Calculated properties

r2SCAN+rVV10 gives Hf3Pt2SSe9 [P3m1] a mean electron effective mass of 0.49 electron masses.
PBEsol+D3(BJ) gives trigonal Al₂As₂GaP [P3m1] (under 2 GPa pressure) a volume of 21.3 Å³ per atom.
vdW-DF gives monoclinic InO₄Ta [C2/m] (remark: doubtful: it includes the strain energy of another functional's geometry) a formation energy of -2.45 eV per atom.
GW (G0W0 from HSE06) gives rhombohedral Pb₄SSe₃ [R3m] a calculated smallest direct gap of 2.152 eV.
MEAM (force field) gives tetragonal Pt₄Ti₃ [I4/mmm] (uniaxially strained by +0.8% along [100]) a volume of 15.8 Å³ per atom.
r2SCAN predicts that rhombohedral AlH₃K₃Sb₃Sc₂ [R3] (in the unit cell of Rb₃Sc₂AlSb₃H₃) (remark: without LO-TO splitting) has a highest zone-center phonon frequency of 1574 cm⁻¹.
r2SCAN predicts that hcp Ni [P63/mmc] (+3% shear strain between [1-100] and [11-20]) has a density of states within about 0.2 eV of the Fermi level of 1.504 states/eV per atom, a mean Fermi velocity of 2.581 10⁵ m/s, a spin polarisation near the Fermi level of -80.73 %, a largest spin moment on one atom of 0.734 μB, an energy relative to the unstrained cell of 3.502 meV/atom and a shear stress of 3.570 GPa. When unstrained Ni (Fm-3m) is measured, the ordered moment is 0.6 μB (for Ni, reduced to saturation at 0 K).
r2SCAN-L gives tetragonal Ag₄AsCuGa [P4/mmm] a volume of 17.9 Å³ per atom.
TM predicts that orthorhombic Al₂B₃N₅ [Imm2] (-1% (001) biaxial strain) has a volume of 7.5 Å³ per atom.
PBEsol predicts that rhombohedral CrF₆Sb [R3̄] (sheared by +4.5% between the [11̄00] and [0001] axes) (remark: without LO-TO splitting) has a highest zone-center phonon frequency of 556 cm⁻¹.
PBEsol gives hexagonal AsCa₃Na₃Sb₂ [P6̄2m] an elastic constant C13 of 19.58 GPa, an elastic constant C33 of 76.89 GPa, an elastic constant C44 of 27.17 GPa, a Poisson's ratio (Hill average) of 0.213, a longitudinal speed of sound in a polycrystal of 4.500 km/s and a transverse speed of sound in a polycrystal of 2.718 km/s.
SCAN gives monoclinic Ge₂P₃SbZn₂ [C2] (remark: doubtful: it includes the strain energy of another functional's geometry) a formation energy of -0.16 eV per atom.
LAK gives trigonal Mo₄Ta₂W₃ [P3̄m1] (remark: doubtful: it includes the strain energy of another functional's geometry) a formation energy of -0.11 eV per atom.
HSE06 gives rhombohedral InMgSrZn [R3m] (in the unit cell of SrMgAgZn) a calculated band gap of 0.00 eV.
r2SCAN predicts that tetragonal AgAlS₂ [P4̄m2] has a lattice constant a of 3.730 Å, a lattice constant c of 6.092 Å, a density of 3.898 g/cm³, a mean distance to the nearest neighbour of 2.344 Å, a shortest distance from S to its first shell of neighbours of 2.273 Å and a longest distance from S to its first shell of neighbours of 2.555 Å. When AgAlS2 (chalcopyrite, I-42d) is measured, the density is 3.94 g/cm³.
EAM (force field) predicts that cubic CoMo₃ [Pm3̄n] has a volume of 15.3 Å³ per atom.
PBEsol predicts that Mn2AgAl3 [P4/mmm] has a density of states within about 0.4 eV of the Fermi level of 0.498 states/eV per atom, a spin polarisation near the Fermi level of -31.67 %, a highest zone-centre vibration of the computed cell of 366.9 cm⁻¹ and a largest spin moment on one atom of 2.123 μB.
HSE06 predicts that monoclinic Ba₂O₆PbPt₂Sr [Cm] (+0.8% (010) biaxial strain) (remark: without LO-TO splitting) has a highest zone-center phonon frequency of 612 cm⁻¹.
PBEsol predicts that trigonal CsF₆RbTe [P3] (+0.5% (0001) biaxial strain) has a volume of 18.9 Å³ per atom.
rVV10 predicts that tetragonal Se₂VZn [P4̄m2] has a density of states within about 0.4 eV of the Fermi level of 0.651 states/eV per atom, a shear modulus (Hill average) of 12.70 GPa, a Young's modulus (Hill average) of 31.90 GPa, an elastic constant C11 of 40.67 GPa, an elastic constant C12 of 9.45 GPa and an elastic constant C13 of 17.04 GPa.
LDA gives LuOH [R-3m] a hole mass (harmonic mean over directions) of 0.736 m_e.
HSE06 predicts that cubic GaGeMo₆ [Pm3̄] (remark: doubtful: it includes the strain energy of another functional's geometry) has an energy of mixing from Mo3Ge and Mo3Ga in the Pm-3n structure of -7.065 meV/atom.
LDA predicts that rhombohedral GeMg₂S₆Sn [R3] (remark: doubtful: it includes the strain energy of another functional's geometry) has a formation energy of -0.84 eV per atom.
r2SCAN gives orthorhombic Cu₂GeO₄ [Fddd] ((110) biaxial strain, ε_∥ = +2%, ε_⊥ = 0) (remark: without LO-TO splitting) a highest zone-center phonon frequency of 757 cm⁻¹.